DFT results

[PET-OMat-S (machine-learned potential)] Zr₂TiTaSi₄ (space group No. 25): E_form = -0.5 eV atom⁻¹
[DFT-PBE] α-alane (AlH₃): E_form = 0.0 eV atom⁻¹; vs measured: formation enthalpy = -11.4 kJ/mol (powder, calorimetry)